Simulation summary

beta-Ge3N4 (P6_3/m) by fully quasi-harmonic phonons in HSE06 (with r2SCAN's k-mesh correction) -> average linear thermal expansion coefficient at 300 K (HSE06, full QHA) 1.3 ppm/°C
B2 NiAl (Pm-3m) by fully quasi-harmonic phonons in HSE06 (with r2SCAN's k-mesh correction) -> average linear thermal expansion coefficient at 300 K (HSE06, full QHA) 13.1 ppm/°C; vs measured: linear thermal expansion coefficient 13.5 10⁻⁶/K (polycrystal, 293 to 473 K, push-rod dilatometry)
Pm3Pd20P6 (Fm-3m) by fully quasi-harmonic phonons in HSE06 (with r2SCAN's k-mesh correction) -> average linear thermal expansion coefficient at 300 K (HSE06, full QHA) 15.0 ppm/°C
Li2BeGeS4 (I-4) by fully quasi-harmonic phonons in HSE06 (with r2SCAN's k-mesh correction) -> average linear thermal expansion coefficient at 300 K (HSE06, full QHA) 11.9 ppm/°C
BaY4Si5O17 (P2_1/m) by fully quasi-harmonic phonons in HSE06 (with r2SCAN's k-mesh correction) -> average linear thermal expansion coefficient at 300 K (HSE06, full QHA) 3.1 ppm/°C
delafossite CuScO2 (R-3m) by fully quasi-harmonic phonons in HSE06 (with r2SCAN's k-mesh correction) -> average linear thermal expansion coefficient at 300 K (HSE06, full QHA) 5.0 ppm/°C
rutile HfO2 (P4_2/mnm) by fully quasi-harmonic phonons in HSE06 (with r2SCAN's k-mesh correction) -> average linear thermal expansion coefficient at 300 K (HSE06, full QHA) 2.9 ppm/°C; vs measured: HfO2 (monoclinic, P21/c): linear thermal expansion coefficient 6.45 10⁻⁶/K (298 to 1973 K)
zinc-blende MgS by fully quasi-harmonic phonons in HSE06 (with r2SCAN's k-mesh correction) -> average linear thermal expansion coefficient at 300 K (HSE06, full QHA) 5.6 ppm/°C; vs measured: MgS (cubic, Fm-3m): linear thermal expansion coefficient 14.6 10⁻⁶/K
TiVO3 (R-3) by HSE06 hybrid DFT -> average linear thermal expansion coefficient at 300 K (HSE06, full QHA) 6.6 ppm/°C, fraction of the positive contribution to thermal expansion canceled by modes with negative Grüneisen parameters at 300 K (HSE06) 0.00 %
GaSiPN4 (I2_12_12_1) by fully quasi-harmonic phonons in HSE06 (with r2SCAN's k-mesh correction) -> average linear thermal expansion coefficient at 300 K (HSE06, full QHA) 1.9 ppm/°C
SrY4Ge3Si2O17 (P21/m) by fully quasi-harmonic phonons in HSE06 (with r2SCAN's k-mesh correction) -> average linear thermal expansion coefficient at 300 K (HSE06, full QHA) 3.3 ppm/°C
NbBO4 (I41/amd) by fully quasi-harmonic phonons in HSE06 (with r2SCAN's k-mesh correction) -> average linear thermal expansion coefficient at 300 K (HSE06, full QHA) 3.3 ppm/°C
α-PbO2-type GeO2 (Pbcn) by fully quasi-harmonic phonons in HSE06 (with r2SCAN's k-mesh correction) -> average linear thermal expansion coefficient at 300 K (HSE06, full QHA) 5.1 ppm/°C; vs measured: GeO2 (amorphous): linear thermal expansion coefficient 7.5 10⁻⁶/K
CuAl2-type Ta2Ni by fully quasi-harmonic phonons in HSE06 (with r2SCAN's k-mesh correction) -> average linear thermal expansion coefficient at 300 K (HSE06, full QHA) 6.5 ppm/°C
Zn3BeSi2O8 (R3) by fully quasi-harmonic phonons in HSE06 (with r2SCAN's k-mesh correction) -> average linear thermal expansion coefficient at 300 K (HSE06, full QHA) 2.3 ppm/°C
ZnBeSiO4 (R3) by fully quasi-harmonic phonons in HSE06 (with r2SCAN's k-mesh correction) -> average linear thermal expansion coefficient at 300 K (HSE06, full QHA) 2.7 ppm/°C